{"formula": "Sb4SiSe4S4", "sg": "Imm2", "xc": "WC", "theoretical band gap [eV]": 0.59}
{"formula": "Au2 Ga5", "case": "(001) film, approximately 10 Å thick, indexed in the ordered unit cell, with Cu on the outermost Au sites", "xc": "HISS", "theoretical band gap [eV]": 0.00}
{"formula": "tetragonal Ge1 Ti2", "sg": "I4/mmm, No. 139", "xc": "HISS", "theoretical band gap [eV]": 0.00}
{"formula": "antiperovskite Sr₃GeO (001) surface", "sg": "Pnma, No. 62", "case": "film thickness 14.1 Å", "xc": "HSE06 hybrid DFT", "remark": "doubtful: the cell's symmetry or starting geometry may have kept it from a lower structure", "theoretical band gap [eV]": 0.30}
{"formula": "NbNiGe", "sg": "Pnma", "case": "(100) surface, 6.2 Å film", "xc": "HSE06 hybrid DFT", "theoretical band gap [eV]": 0.00}
{"formula": "triclinic Mo13 W2 (110) surface", "sg": "P1̄, No. 2", "case": "film thickness 8.4 Å", "xc": "HSE06 hybrid DFT", "theoretical band gap [eV]": 0.00}
{"formula": "monoclinic Nb2 O6 Sr1", "sg": "C2/m, No. 12", "xc": "DFT-LDA", "theoretical band gap [eV]": 3.62, "lab value": "Nb2 O6 Sr1 (P21/c): band gap = 4.18 eV (powder, UV-vis diffuse reflectance absorption edge)"}
{"formula": "monoclinic Hg3 S2 Se1 (010) surface", "sg": "Cc, No. 9", "case": "film thickness 12.7 Å", "xc": "HISS", "theoretical band gap [eV]": 1.41}
{"formula": "tetragonal Hf2 In1 Rh2 (101) surface", "sg": "P4/mbm, No. 127", "case": "film thickness 10.3 Å", "xc": "HSEsol", "theoretical band gap [eV]": 0.00}
{"formula": "monoclinic Fe1 Ga1 Pt3 (100) surface", "sg": "C2/c, No. 15", "case": "film thickness 4.4 Å", "xc": "HISS", "theoretical band gap [eV]": 0.00}
{"formula": "monoclinic Co2 Sc5 (001) surface", "sg": "C2/c, No. 15", "case": "film thickness 15.8 Å", "xc": "HSE06 hybrid DFT", "theoretical band gap [eV]": 0.00}
{"formula": "RbAgO2", "sg": "Cmcm", "xc": "AM05", "theoretical band gap [eV]": 0.97}